Computed values

Task: estimate the GGA-PBEsol result for cuprite Cu2O.
Answer: calculated smallest direct gap 0.550 eV
In the lab, Cu2O (Pn-3m) shows a band gap of 2.17 eV (cubic, 298 K).

Task: estimate the GGA-PBE result for elpasolite YLiCs2Cl6 (Fm-3m).
Answer: calculated smallest direct gap 4.944 eV
Measurements on YLiCs2Cl6 (Fm-3m) find a band gap of 7.5 eV (estimate from optical spectroscopy).

Task: estimate the PBE0@PBE result for ordered Sn0.75Ge0.25O2 (C2/m).
Answer: calculated smallest direct gap 3.421 eV

Task: estimate the AM05 result for InGaAlN3 (P3m1) (at 1.5 GPa).
Answer: calculated smallest direct gap 0.899 eV